Computed values

compound & symmetry & case & functional & result & measured \\
\hline
tetragonal NbPt$_{4}$ & I4/m & - & vdW-DF2 & enthalpy of formation -0.49 eV per atom & - \\
orthorhombic Ca$_{2}$Au & Cmce & uniaxial strain ε = -1% along [100] & r2SCAN meta-GGA & calculated energy gap 0.00 eV & - \\
Ruddlesden-Popper Ba2ZrO4 & I4/mmm & -3% biaxial strain in the (001) plane & EV93 & calculated smallest valence-to-conduction band gap at the same k-point 3.752 eV & - \\
orthorhombic FrLiS & Cmcm & - & r2SCAN meta-GGA & hole effective mass (harmonic mean over directions) 1.384 m_e & - \\
Hf3PtSe8 & P-3m1 & - & r²SCAN+D3(BJ) & average volume per atom 24.3 Å3/atom & - \\
rhombohedral CdO & R3m & - & HSEsol & calculated smallest valence-to-conduction band gap at the same k-point 0.934 eV & CdO (Fm-3m): smallest direct gap 2.28 eV \\
tetragonal IrRhIn$_{2}$ & P4/mmm & - & HSE06 hybrid DFT & calculated energy gap 0.00 eV & - \\
monoclinic CdHg$_{2}$S$_{3}$ & Cc & - & PET-OMat-S (machine-learned potential) & enthalpy of formation -0.30 eV per atom & - \\
monoclinic V$_{4}$Mo$_{2}$N$_{3}$ & C2 & - & r2SCAN meta-GGA & elastic Debye temperature θ$_{D}$ 647.3 K & - \\
monoclinic CsNaTeBr$_{4}$Cl$_{2}$ & C2 & - & HSE06 hybrid DFT & calculated energy gap 3.48 eV & - \\
cubic TiFeCoSi & F$\bar{4}$3m & - & WC & magnetization M 0.25 Bohr magnetons per atom & saturation moment per atom 0.3108 μB (magnetometry) \\
NiAu2Zn & Fm-3m & - & PBEsol+DMFT & highest long-lived on-site d-electron moment in the paramagnetic (PM) phase 0.224 μB; largest instantaneous d-shell magnetic moment 0.976 μB; quasiparticle mass renormalization 1.691 & - \\